Computed values

Compound; Symmetry; System; Theory; Remark; Atomic volume [Å³/atom]; measured
InSe; I4/mmm; -0.5% biaxial strain in the (001) plane; PBEsol; -; 24.1; -
SrY2F8; P4/mmm; -; vdW-DF-C09; -; 15.2; -
Zr2Pd2InBi; I-42d; -; PET-OMAD-S (machine-learned potential); -; 21.5; -
Ba2FePtO6; Fm-3m; +1.6% (110) biaxial strain; r²SCAN; -; 13.3; -
In2W3O12; Pbcn; +1.5% biaxial strain in the (001) plane; PET-OMAD-S (machine-learned potential); -; 19.4; unstrained In2W3O12 (Pbcn): volume = 18.38 Å³/atom (diffraction)
Co3PO8; R-3m; P = 20 GPa; PET-OMat-S (machine-learned potential); -; 8.8; -
Pb4HgS5; R-3m; -; r²SCAN; -; 25.4; -
ordered In0.5Ga0.5S0.5Te0.5; Ima2; P = 4.5 GPa; r²SCAN; -; 24.3; -
CoAu2In; Pmmm; -; SevenNet-0 (machine-learned potential); -; 17.1; -
AuAl; P2_13; -; r²SCAN; -; 16.5; -
Mn5Co6Ge; Immm; uniaxially strained by +2% along [001]; PET-OMat-S (machine-learned potential); -; 11.6; -
MgTi2TaO6; R3; -1.6% (0001) biaxial strain; r²SCAN; -; 10.5; -
HfPd9Si2; P4/mmm; -; LDA; -; 14.1; -
1T-HfTe2; -; -; rev-vdW-DF2; -; 29.8; -
Ga2AsP; Pmc21; -; PET-OMAD-S+D3(BJ) (machine-learned potential); -; 20.7; -
BaEuCu2Se2F2; P4mm; -2% (001) biaxial strain; PBEsol; -; 17.9; -
TaP; I4_1md; -; vdW-DF-cx; -; 15.7; -
MgInH5; Immm; -; SevenNet-l3i5 (machine-learned potential); -; 12.6; -
Ni4Sn3Bi; Cm; -; PBEsol; -; 17.2; -
Ag5Si; Amm2; -; PBEsol; -; 16.3; -
Kr; Fm-3m; -; LDA; -; 37.8; -
BaYFeNiO5; P4mm; -; PET-OMat-S (machine-learned potential); -; 13.2; -
C14H12N2O4; P-1; -; HSE06+D3; -; 9.5; volume = 9.71 Å³/atom (173 K, diffraction)
SnBr2; Pnma; -; r2SCAN+rVV10; -; 31.2; -
FeIr3Pd3; Cm; -; PET-OMat-S (machine-learned potential); not the ground state; 14.5; -
HfTi3MoC5; R3m; -; PBEsol; -; 10.4; -
Ti4Co2AgIn4; P2/m; -1.2% biaxial strain in the (001) plane; SevenNet-l3i5 (machine-learned potential); -; 17.8; -
ordered Ba1.5Sr0.5GeO3; P-3m1; -; r²SCAN; -; 18.6; -
V5Fe; Cmmm; -; r2SCAN+rVV10; -; 12.4; -
Zn6TiO8; Fm-3m; -; r²SCAN; -; 10.4; -
ZrSnSSe3; Cm; -; HSE06+D3(BJ); -; 23.9; -
URh2Si2; Fmmm; -; PBEsol; -; 15.7; URh2Si2 (I4/mmm): volume = 16.08 Å³/atom (diffraction)